Simulation summary

With r2SCAN+U, we obtain for double perovskite Ba2CoO6Re a mean phonon frequency ⟨ω⟩ for Ba atoms of 108 cm⁻¹, a mean phonon frequency ⟨ω⟩ for Co atoms of 180 cm⁻¹, a mean phonon frequency ⟨ω⟩ for Re atoms of 197 cm⁻¹ and a mean phonon frequency ⟨ω⟩ for O atoms of 376 cm⁻¹. With r2SCAN+U and HSE06, we obtain for O3TiY [Cc, no. 9] a high-frequency dielectric constant of 5.10, an ionic dielectric constant ε_ion of 15.7, a real part of the refractive index of 2.26, an optical birefringence of 0.237, a reflectance in the transparent region below the gap of 0.149 and an αe of 8.79 Å³ per formula unit. When O3TiY (Pnma) is measured, the electronic permittivity is 4 (along a, 25 K, far-infrared ellipsometry).